{"formula": "In₃As₂Sb", "sg": "P2/m", "xc": "PBEsol", "formation energy [eV/atom]": -0.02}
{"formula": "RhRu2Al3", "sg": "P-3m1", "xc": "SevenNet-l3i5 (machine-learned potential)", "formation energy [eV/atom]": -0.85}
{"formula": "hexagonal BN", "expt.": "formation enthalpy -250 kJ/mol, or -1.3 eV/atom (298 K, NIST-JANAF thermochemical tables)", "xc": "SevenNet-l3i5 (machine-learned potential)", "remark": "doubtful: it includes the strain energy of another functional's geometry", "formation energy [eV/atom]": -1.30}
{"formula": "RuCoSi₂", "sg": "P4/mmm", "xc": "MACE-MPA-0 (machine-learned potential)", "formation energy [eV/atom]": -0.51}